1. cubic Cr3Co (space group Pm-3n, cubic), ε_[001] = +0.8%, uniaxial: PBEsol magnetization M 0.34 μB/atom
2. orthorhombic HfZrMoTiO8 (space group P222, orthorhombic), ε_[010] = -0.8%, uniaxial: vdW-DF-cx magnetization M 0.17 μB/atom
3. Ni3Si4 (space group C2/m): SevenNet-l3i5 (machine-learned potential) volume 12.6 Å3/atom
4. monoclinic Sc4STe5 (space group C2/m, monoclinic): PBEsol volume 26.3 Å3/atom
5. monoclinic CsKAu2Cl8 (space group C2, monoclinic), +3% [010]/[001] shear strain: r2SCAN (remark: doubtful) CBM effective mass 6.41 m₀
6. orthorhombic InAl5P6 (space group C222, orthorhombic), (001) biaxial strain, ε = -0.75%: r2SCAN distance from phosphorus to the furthest atom in its first coordination sphere 2.519 Å, lattice strain perpendicular to the (001) planes 0.751 %
7. trigonal HgCd3Se3Te (space group P3m1, trigonal), in the HgZn3Se3Te lattice: HSE06 calculated Eg^dir 0.653 eV
8. orthorhombic SrCa3Ti4O12 (space group Amm2, orthorhombic): HSE12 calculated Eg 4.09 eV
9. monoclinic C7H5As (space group Pc, monoclinic): r²SCAN+D3(BJ) (remark: doubtful) direction-averaged hole mass mh (harmonic mean) 1.702 m₀
10. orthorhombic NaBCl4 (space group Cmcm, orthorhombic): PBEsol formation energy per atom -1.29 eV/atom
11. tetragonal MnC4N6 (space group P42/mnm, tetragonal): HSE06 (remark: not the ground state) largest single-site spin moment (m_max) 4.540 Bohr magnetons; vs experiment: MnC4N6 (Pnnm): ordered moment 4.61 μB (for Mn, neutron powder diffraction)
12. triclinic Ag2ZnBr2I2 (space group P1, triclinic): PBEsol formation energy per atom -0.59 eV/atom